Calculated properties

SevenNet-l3i5 (machine-learned potential) gives Cd2Zn3S3Se2 (R3m) (remark: without LO-TO splitting) a highest-frequency Γ mode without LO–TO splitting of 307 cm-1. In experiments on unstrained BaZnO2 (P3121), the volume is 17.00 Å³/atom (diffraction). MACE-MPA-0 (machine-learned potential) gives BaZnO2 (P3121) (+1% uniaxial deformation along [0001]) an average volume per atom of 17.7 A^3/atom. Experiment gives GaAl2N3 (alloy, P63mc) a band gap of 4.87 eV (film, optical transmittance and reflectance). HSE gives GaAl2N3 (Imm2) a calculated electronic band gap of 4.53 eV. r²SCAN predicts that Mg6Te5Se (C2/m) has an average volume per atom of 25.3 A^3/atom. PET-OMat-S (machine-learned potential) gives MgCu2SiS2TeSe (Cc) a maximum zone-centre vibrational frequency of the computational cell of 388.9 cm-1 and a ΔE relative to the Cm ordered structure (67% unlike pairs) of 121.3 meV per atom. Measurements on LiNbO3 (R3c) find a volume of 10.61 Å³/atom (293 K, diffraction). rSCAN predicts that LiNbO3 (P4mm) has an average volume per atom of 12.8 A^3/atom. DFT-LDA predicts that NbMoCo6 (P-6m2) has a density of electronic states g(E) within roughly 0.2 eV on either side of the Fermi level of 0.996 states/eV per atom. HSE06+D3 gives LuHI2 (P63/mmc) (+0.8% uniaxial deformation along [11-20]) a calculated smallest valence-to-conduction band gap at the same k-point of 4.077 eV and a total energy per atom referenced to zero strain of 0.387 meV per atom. PET-OMat-S+D3(BJ) (machine-learned potential) gives Cd2Mg3Se5 (I-4m2) an average volume per atom of 27.0 A^3/atom. HISS+SOC predicts that Ru2RhNiAl4 (P4mm) has an average volume per atom of 12.7 A^3/atom. r²SCAN gives HfCuSiP (P4/nmm) a calculated electronic band gap of 0.00 eV. GGA-PBEsol gives Sc4Pt2PdLi (R-3m) (on the lattice of Sc4Pt2PdCu) a density of electronic states g(E) within roughly 0.2 eV on either side of the Fermi level of 0.805 states/eV per atom. rev-vdW-DF2 gives Ga7AlTeSe7 (P3m1) (-1% uniaxial deformation along [1-100]) a total energy per atom referenced to zero strain of 0.702 meV per atom and a σ (uniaxial, tension positive) of -0.814 GPa. GGA-PBEsol gives TlSb2 (P6/mmm) a density of electronic states g(E) within roughly 0.2 eV on either side of the Fermi level of 0.492 states/eV per atom. HSE predicts that Y2ZnSnO6 (C2/m) (P = 2.5 GPa) has a calculated electronic band gap of 4.41 eV. HSE gives Ag2B2S3Se (C2) (C2 configuration, 46% heteroatomic pairs) a length of lattice vector a of 10.09 Å, a unit-cell parameter b of 5.472 Å, a c-axis lattice parameter of 5.675 Å, a crystal density of 5.118 g/cm^3 and a nearest-neighbor distance averaged over all atoms of 2.106 Å.